TiS (I41md) | PBEsol | formation energy from the elements: -1.65 eV per atom; vs observed: TiS (NiAs type, P63/mmc): formation enthalpy -271.96 kJ/mol (298 K)
BaSrAl2 (Cmcm) | WC (remark: doubtful: it includes the strain energy of another functional's geometry) | formation energy from the elements: -0.19 eV per atom
ZrGeSSe3 (Cmc21) | rev-vdW-DF2 (remark: doubtful: it includes the strain energy of another functional's geometry) | formation energy from the elements: -0.86 eV per atom
titanite-type CaAlSiO4F | PBEsol | formation energy from the elements: -3.22 eV per atom; vs observed: formation enthalpy -2728 kJ/mol (298.15 K, thermodynamic retrieval using the calorimetric entropy)
CuZn3Ga (Cmcm) | PBEsol | formation energy from the elements: -0.03 eV per atom
Sn2TeS6 (P-31m) | PET-OMat-S+D3(BJ) (machine-learned potential) | formation energy from the elements: -0.38 eV per atom
Pt4AgZn5 (P4/mmm) | r2SCAN+SOC (remark: doubtful: it includes the strain energy of another functional's geometry) | formation energy from the elements: -0.48 eV per atom
BaSr3Ca4Sn4 (Pm) | PBEsol | formation energy from the elements: -0.72 eV per atom
Pb2Ti4O9F2 (C2/m) | PBEsol | formation energy from the elements: -2.75 eV per atom
AgZn2BO4 (I-42m) | MACE-MPA-0 (machine-learned potential) | formation energy from the elements: -1.57 eV per atom
Hf3Zr3AuSb2 (P-62m) | PET-OMat-S (machine-learned potential) | formation energy from the elements: -0.54 eV per atom
Au2Sb (P63/mmc) | r²SCAN | formation energy from the elements: 0.03 eV per atom
Ca4La2As3O2 (I4/mmm) | LDA (remark: doubtful: it includes the strain energy of another functional's geometry) | formation energy from the elements: -2.03 eV per atom
Ba2HfZr2O8 (C2/m) | PBEsol | formation energy from the elements: -3.41 eV per atom
SrCoTeO5 (C2/c) | r2SCAN+rVV10 (remark: doubtful: it includes the strain energy of another functional's geometry) | formation energy from the elements: -1.82 eV per atom
SiSbSe3 (R-3) | HSE06+D3(BJ) | formation energy from the elements: -0.36 eV per atom